Computed values

| crystal | symmetry | system | theory | volume [Å³ per atom] | lab value |
|---|---|---|---|---|---|
| triclinic Rb2ScInI2Br4 | P-1 | - | r²SCAN+D3(BJ)-ATM+SOC | 38 | - |
| trigonal Sc6O | P-31m | -1.5% axial strain in the [0001] direction | r²SCAN+D3(BJ)-ATM | 21 | - |
| BaLuCuSe3 | Cmcm | - | SG4 | 24 | - |
| rhombohedral ordered In0.2Ga0.8Sb | R3m | biaxially strained by +1.2% in the (0001) plane | PBE0 | 31 | - |
| tetragonal Zr5Co | P4/mmm | - | EAM (force field) | 21 | - |
| tetragonal Y2NiAuC | P4/mmm | - | MACE-MPA-0 (machine-learned potential) | 19 | - |
| CsCl-type LiPd | Pm-3m | +3% biaxial strain in the (111) plane | DFT (PBEsol) | 13 | unstrained LiPd (Pm-3m): volume = 13.19 Å³/atom (diffraction) |
| rhombohedral BeHg3TeS3 | R3m | -1.6% axial strain in the [1-100] direction | DFT (LDA) | 23 | - |
| monoclinic AlNbO4 | - | - | MS0 | 12 | - |
| tetragonal Rb2AuH5 | I4mm | - | HISS | 20 | - |
| trigonal AlAsO4 | P3121 | - | r²SCAN+D4 | 13 | volume = 13.68 Å³/atom (diffraction) |
| monoclinic ordered Hg0.25Zn0.5Cd0.25S0.25Se0.75 | Cm | biaxially strained by -0.75% in the (001) plane | DFT (PBEsol) | 24 | - |